DFT results

Task: estimate the GGA-PBE result for half-Heusler BiNiMg (at 2 GPa) (remark: without LO-TO splitting).
Answer: highest zone-center phonon frequency 227 cm⁻¹

Q: What does SevenNet-l3i5 (machine-learned potential) give for HfMo2N3 in P-3m1 (remark: without LO-TO splitting)?
A: The highest zone-center phonon frequency is 540 cm⁻¹.

Task: estimate the GGA-PBEsol result for ordered Ga$_{0.5}$Al$_{0.5}$Sb in No. 156 (-0.5% biaxial strain in the (10-10) plane) (remark: without LO-TO splitting).
Answer: highest zone-center phonon frequency 328 cm⁻¹

Q: What does MACE-MPA-0 (machine-learned potential) give for ZrCoP$_{2}$ in No. 129 (+2% uniaxial strain along [001]) (remark: without LO-TO splitting)?
A: The highest zone-center phonon frequency is 360 cm⁻¹.

Task: estimate the GGA-PBEsol result for ordered In$_{0.25}$Ga$_{0.25}$Al$_{0.5}$Sb$_{0.25}$As$_{0.75}$ in No. 38 (remark: without LO-TO splitting).
Answer: highest zone-center phonon frequency 350 cm⁻¹

Q: What does GGA-PBEsol give for YLaO$_{3}$ in No. 156 (at 10 GPa) (remark: without LO-TO splitting)?
A: The highest zone-center phonon frequency is 521 cm⁻¹.

Q: What does EAM (force field) give for L10 CuNi (+4.5% biaxial strain in the (100) plane) (remark: without LO-TO splitting)?
A: The highest zone-center phonon frequency is 230 cm⁻¹.

Task: estimate the SevenNet-0 (machine-learned potential) result for AuAgS in No. 63 (remark: without LO-TO splitting).
Answer: highest zone-center phonon frequency 227 cm⁻¹

Task: estimate the PET-OMat-S (machine-learned potential) result for WMoN2 in P-3m1 (remark: without LO-TO splitting).
Answer: highest zone-center phonon frequency 565 cm⁻¹

Task: estimate the PET-OMAD-S (machine-learned potential) result for ordered InP$_{0.25}$As$_{0.75}$ in No. 215 (+0.8% uniaxial strain along [111]) (remark: without LO-TO splitting).
Answer: highest zone-center phonon frequency 294 cm⁻¹

Task: estimate the r²SCAN result for InAgCu$_{2}$ in No. 216 (remark: without LO-TO splitting).
Answer: highest zone-center phonon frequency 172 cm⁻¹

Q: What does PET-MAD-S 1.6 (machine-learned potential) give for an isolated sheet of PtSn$_{2}$S$_{4}$Se$_{2}$ (-1.6% biaxial strain in its plane) (remark: without LO-TO splitting)?
A: The highest zone-center phonon frequency is 324 cm⁻¹.

Q: What does SevenNet-0 (machine-learned potential) give for MgCu$_{2}$SiO$_{4}$ in No. 164 (remark: without LO-TO splitting)?
A: The highest zone-center phonon frequency is 791 cm⁻¹.

Task: estimate the MACE-MPA-0 (machine-learned potential) result for HfTa2 in Fd-3m (remark: without LO-TO splitting).
Answer: highest zone-center phonon frequency 129 cm⁻¹

Task: estimate the GGA-PBEsol result for wurtzite GaP in No. 186 (+3% biaxial strain in the (11-20) plane) (remark: without LO-TO splitting).
Answer: highest zone-center phonon frequency 344 cm⁻¹
As measured, unstrained GaP (zincblende, F-43m) has a highest zone-centre phonon of 365 cm⁻¹ (quoted experimental phonon frequency).

Task: estimate the PET-OMat-S (machine-learned potential) result for WSO$_{6}$ in No. 123 (remark: without LO-TO splitting).
Answer: highest zone-center phonon frequency 812 cm⁻¹

Task: estimate the GGA-PBEsol result for KH2PO3S in Cm (+0.5% biaxial strain in the (010) plane) (remark: without LO-TO splitting).
Answer: highest zone-center phonon frequency 2272 cm⁻¹

Task: estimate the GGA-PBEsol result for AgTe in No. 216 (on the lattice of AgSe) (remark: without LO-TO splitting).
Answer: highest zone-center phonon frequency 209 cm⁻¹

Task: estimate the r²SCAN result for Cd$_{3}$Y in No. 225 (at 4 GPa) (remark: without LO-TO splitting).
Answer: highest zone-center phonon frequency 174 cm⁻¹

Q: What does PET-OMat-S (machine-learned potential) give for Rh$_{2}$LiAs in No. 225 (remark: without LO-TO splitting)?
A: The highest zone-center phonon frequency is 425 cm⁻¹.

Task: estimate the GGA-PBEsol result for ordered Cs$_{0.5}$Li$_{0.5}$NbO$_{3}$ in No. 123 (remark: without LO-TO splitting).
Answer: highest zone-center phonon frequency 806 cm⁻¹

Q: What does EAM (force field) give for AlCu$_{2}$Ti in No. 99 (remark: doubtful: it relaxed to a cell whose proportions differ from the given one's by over 8%; without LO-TO splitting)?
A: The highest zone-center phonon frequency is 263 cm⁻¹.

Task: estimate the SevenNet-l3i5+D3(BJ) (machine-learned potential) result for Ge$_{3}$As$_{4}$ in No. 220 (+1.6% biaxial strain in the (001) plane) (remark: without LO-TO splitting).
Answer: highest zone-center phonon frequency 236 cm⁻¹

Q: What does GGA-PBEsol give for cubic InP in No. 216 (-2.25% uniaxial strain along [110], other dimensions held) (remark: without LO-TO splitting)?
A: The highest zone-center phonon frequency is 305 cm⁻¹.
As measured, unstrained InP (zinc blende (B3), F-43m) has a highest zone-centre phonon of 306.9 cm⁻¹ (confocal micro-Raman).

Q: What does r2SCAN+D4 give for wurtzite AlN in P63mc (remark: without LO-TO splitting)?
A: The highest zone-center phonon frequency is 746 cm⁻¹.
As measured, AlN (F-43m) has a highest zone-centre phonon of 646 cm⁻¹ (film, infrared spectroscopic ellipsometry).

Task: estimate the PET-OMat-S (machine-learned potential) result for AlCo in No. 198 (remark: without LO-TO splitting).
Answer: highest zone-center phonon frequency 399 cm⁻¹

Task: estimate the GGA-PBEsol result for ordered Hg$_{0.25}$Mg$_{0.75}$S in No. 6 (at 4.5 GPa) (remark: without LO-TO splitting).
Answer: highest zone-center phonon frequency 389 cm⁻¹

Task: estimate the SevenNet-0 (machine-learned potential) result for IrCo5 in C2/m (remark: without LO-TO splitting).
Answer: highest zone-center phonon frequency 252 cm⁻¹

Q: What does PET-OMat-S (machine-learned potential) give for AgMgSrN in No. 216 (remark: without LO-TO splitting)?
A: The highest zone-center phonon frequency is 183 cm⁻¹.

Task: estimate the PET-OMat-S (machine-learned potential) result for ordered Cs$_{0.5}$K$_{0.5}$Au in No. 123 (remark: without LO-TO splitting).
Answer: highest zone-center phonon frequency 116 cm⁻¹

Q: What does r²SCAN give for GaSrGeH in No. 156 (+2% biaxial strain in the (10-10) plane, other dimensions held) (remark: without LO-TO splitting)?
A: The highest zone-center phonon frequency is 1158 cm⁻¹.

Q: What does WC give for Cu3Au-type AuAg$_{3}$ (on the lattice of Ag3In) (remark: without LO-TO splitting)?
A: The highest zone-center phonon frequency is 159 cm⁻¹.